## CuBiOTe in P4/nmm, -0.5% biaxial strain in the (001) plane
r2SCAN meta-GGA results
length of lattice vector a: 4.010 Å
c-axis lattice parameter: 9.691 Å
D<sub>calc</sub>: 8.868 g/cm^3
average distance from each atom to its closest neighbor: 2.499 Å
distance from bismuth to the closest atom in its first coordination shell: 2.351 Å
longest Bi bond length in the first coordination shell: 2.351 Å
observed: unstrained CuBiOTe (P4/nmm): a = 4.042, c = 9.532 Å (powder XRD)

## MgPbGe<sub>2</sub>N<sub>4</sub> in Cm, 10 GPa
GGA-PBE results
length of lattice vector a: 8.863 Å
unit-cell edge length b: 5.525 Å
c-axis lattice parameter: 5.136 Å
D<sub>calc</sub>: 6.866 g/cm^3
average distance from each atom to its closest neighbor: 1.907 Å
distance from lead to the closest atom in its first coordination shell: 2.252 Å

## In<sub>6</sub>VGe<sub>2</sub>O<sub>9</sub> in I4/mmm
PBE+U results
length of lattice vector a: 7.397 Å
c-axis lattice parameter: 10.43 Å

## TaNbP2 in Pc
GGA-PBEsol results
length of lattice vector a: 4.688 Å
unit-cell edge length b: 4.688 Å
c-axis lattice parameter: 6.110 Å
D<sub>calc</sub>: 8.993 g/cm^3
average distance from each atom to its closest neighbor: 2.513 Å
β (conventional cell): 112.6 °